First-principles data

Compound, Symmetry, Theory, Result, experiment
vacancy-ordered double perovskite Cs₂TeI₆, -, r2SCAN meta-GGA, lowest Γ-point phonon frequency excluding acoustic modes (imaginary reported as negative) 13.16 cm^-1, -
ordered Zn₀.₇₅Cd₀.₂₅Se, P4̄3m, Stillinger-Weber (force field), V/N 23.9 A^3/atom, -
Cu, Fm-3m, DFT (PBE), V/N 11.9 A^3/atom, volume 11.81 Å³/atom (diffraction)
hexagonal VB₂, -, PET-OMAD-S (machine-learned potential), elastic stiffness c44 234.8 GPa; ν_VRH 0.176; longitudinal wave speed c_L in a polycrystal 10.65 km/s; isotropic aggregate V_S 6.683 km/s; elastic Debye temperature θ_D 1111 K, "Debye temperature 693 K (calorimetric, low temperature, acoustic modes only convention, low-temperature heat capacity)"